[GGA-PBE] monoclinic ordered Cd0.75Zn0.25S0.25Se0.75 (space group Pm, monoclinic), on the lattice of Mn3ZnSSe3: theoretical band-gap energy = 0.90 eV
[HSE06@PBE] rosiaite-type strontium metaantimonate, +1.5% biaxial strain in the (0001) plane: theoretical band-gap energy = 4.13 eV; vs lab value: unstrained SrSb2O6 (P-31m): band gap = 5.0 eV (powder, optical)
[HSE06@PBE] hexagonal InGaO3 (space group P6_3/mmc, hexagonal), at 3 GPa: theoretical band-gap energy = 3.27 eV; vs lab value: InGaO3 (β-Ga2O3 type, C2/m) at ambient pressure: band gap = 3.3 eV (approximate)
[r2SCAN meta-GGA] tetragonal Al2Cu (space group I4/mmm, tetragonal), at 3 GPa: theoretical band-gap energy = 0.00 eV; vs lab value: Al2Cu (Al2Cu type, I4/mcm) at ambient pressure: band gap = 0 eV (a metal, no gap)
[HSE06 hybrid DFT] LuCuBiI (space group P3m1): theoretical band-gap energy = 0.20 eV
[GGA-PBE] NbPt3S6Se2 (space group P2/m), at 2 GPa: theoretical band-gap energy = 0.00 eV
[DFT-LDA] SrMg (space group Pm-3m), at 4 GPa: theoretical band-gap energy = 0.00 eV
[HSE06@PBE] BiSb3S6, ultrathin sheet: theoretical band-gap energy = 1.47 eV